Calculated properties

We ran DFT-PBEsol on SrCo2CuO4 (space group P4/mmm) and found that its energy of formation is -1.17 eV/atom. When Sc2RuPt (space group P4/mmm) is calculated with DFT-PBEsol, the elastic constant C33 is 269.1 GPa, the elastic constant C44 is 63.86 GPa, the Poisson's ratio (Hill average) is 0.307, the longitudinal speed of sound in a polycrystal is 5.101 km/s, the transverse speed of sound in a polycrystal is 2.689 km/s and the elastic Debye temperature is 351.9 K. When Cu3Au2Sn (space group C2/m) is calculated with DFT-PBEsol, the lowest optical phonon at the zone centre (negative if imaginary) is 69.93 cm⁻¹. When Zn5Tl2S8 (space group I-4m2) is calculated with HISS, the calculated smallest direct gap is 2.145 eV. When BaAgSeF (space group P4/nmm) (+3% uniaxial strain along [100]) is calculated with DFT-HSE06, the lattice constant c is 9.345 Å, the density is 6.222 g/cm³, the mean distance to the nearest neighbour is 2.701 Å, the shortest distance from Ba to its first shell of neighbours is 2.639 Å, the longest distance from Ba to its first shell of neighbours is 2.684 Å and the mean transverse strain is -0.915 %. When LiAgIn2Te4 (space group I-4) is calculated with DFT-HSE06, the calculated band gap is 1.64 eV. When CsSr2O6I (space group R-3) is calculated with r²SCAN+D4, the lowest optical phonon at the zone centre (negative if imaginary) is 52.01 cm⁻¹, the mean electronic relative permittivity is 3.085, the long-wavelength refractive index (mean over directions) is 1.756 and the birefringence (extraordinary less ordinary index) is 0.013. When TiTa2V3N6 (space group P3m1) (on the lattice of TiTa2Nb3N6) is calculated with WC, the net moment is 0.06 μB/atom. We ran rVV10 on GeSi3C3Sn (space group Pmm2) and found that its density of states within about 0.2 eV of the Fermi level is 0.183 states/eV per atom. We ran DFT-r2SCAN on In5GaN6 (space group P31m) and found that its calculated smallest direct gap is 0.292 eV. When BaC2 (space group C2/c) is calculated with sX-LDA, the calculated band gap is 2.77 eV. When BaSrMgB2S6 (space group Cm) is calculated with DFT-r2SCAN, the mean electron mass is 0.79 m_e. When HfGeO4 (space group I-4m2) is calculated with SevenNet-0 (machine-learned potential) (remark: without LO-TO splitting), the top optical phonon is 698 cm-1. When RbAg2F3 (space group Immm) is calculated with PET-MAD-S 1.6 (machine-learned potential), the lowest optical phonon at the zone centre (negative if imaginary) is 27.90 cm⁻¹. We ran PBEsol+DMFT on TiIrCoAl (space group F-43m) and found that its largest lasting moment of a d shell in the paramagnet is 0.695 μB, its largest instantaneous moment of a d shell is 1.544 μB and its mass enhancement of the quasiparticles is 2.173. When Ba2LaRuO6 (space group R-3) (+1.5% biaxial strain in the (0001) plane) is calculated with r²SCAN+rVV10 (remark: not the ground state), the net moment is 0.30 μB/atom. We ran DFT-HSE06 on W2CoNi (space group Pmm2) and found that its energy of formation is 0.35 eV/atom. When AgCu2GaO4 (space group I-42m) is calculated with PBEsol+U, the largest spin moment on one atom is 0.696 μB. We ran DFT-PBEsol on MgI2 (space group I-42d) and found that its density is 3.779 g/cm³, its mean distance to the nearest neighbour is 2.738 Å, its lattice constant c is 11.97 Å and its mean distance from the I site to its 2 nearest neighbours is 2.738 Å. Measurements on MgI2 (C6, P-3m1) find a density of 4.48 g/cm³. We ran WC on D022 TaPd3 (+3% biaxial strain in the (001) plane, other dimensions held) and found that its density of states within about 0.2 eV of the Fermi level is 0.399 states/eV per atom, its mean Fermi velocity is 4.931 10⁵ m/s, its energy relative to the unstrained cell is 40.55 meV/atom and its mean in-plane stress, positive in tension is 13.34 GPa. We ran DFT-HSE06 on Na2Au2Ba2Te3Se (space group P1) and found that its calculated band gap is 2.60 eV. When HfPt2Ag (space group I4/mmm) is calculated with DFT-r2SCAN, the lattice constant a is 4.099 Å, the lattice constant c is 7.890 Å, the density is 16.95 g/cm³ and the mean distance to the nearest neighbour is 2.844 Å. When SnSi2Ge3N8 (space group Pm) is calculated with r²SCAN+D3(BJ)-ATM, the hole mass (harmonic mean over directions) is 1.427 m_e. We ran DFT (LDA) on RuCu2 (space group Cmcm) (remark: doubtful: it includes the strain energy of another functional's geometry) and found that its energy of formation is 0.33 eV/atom. We ran TPSSh on GaAlB2As4 (space group Cm) and found that its calculated smallest direct gap is 1.407 eV. When Ba3PtO4 (space group I4/mmm) (+1% biaxial strain in the (001) plane) is calculated with DFT-r2SCAN, the lattice constant a is 6.463 Å, the lattice constant c is 7.077 Å, the density is 7.539 g/cm³, the mean distance to the nearest neighbour is 2.325 Å, the shortest distance from Pt to its first shell of neighbours is 2.057 Å and the longest distance from Pt to its first shell of neighbours is 2.057 Å. When V4SiGe3 (space group R3) is calculated with PET-OMAD-S (machine-learned potential), the energy of formation is -0.39 eV/atom. When V4Ga2CN (space group P-3m1) is calculated with DFT-PBEsol, the volume is 11.5 Å³/atom. We ran r²SCAN+rVV10 on Mg5SSe4 (space group Immm) and found that its calculated band gap is 2.44 eV. We ran HISS on Cu3AsS4 (space group P-43m) (+2% uniaxial strain along [110]) and found that its volume is 18.4 Å³/atom. Measurements on unstrained Cu3AsS4 (Pmn21) find a volume of 18.27 Å³/atom (diffraction). When ScGe2InSe5 (space group P3m1) is calculated with rev-vdW-DF2, the density of states within about 0.2 eV of the Fermi level is 0.321 states/eV per atom. When Zn5S3Te2 (space group I-4m2) is calculated with DFT-PBEsol, the calculated band gap is 1.06 eV.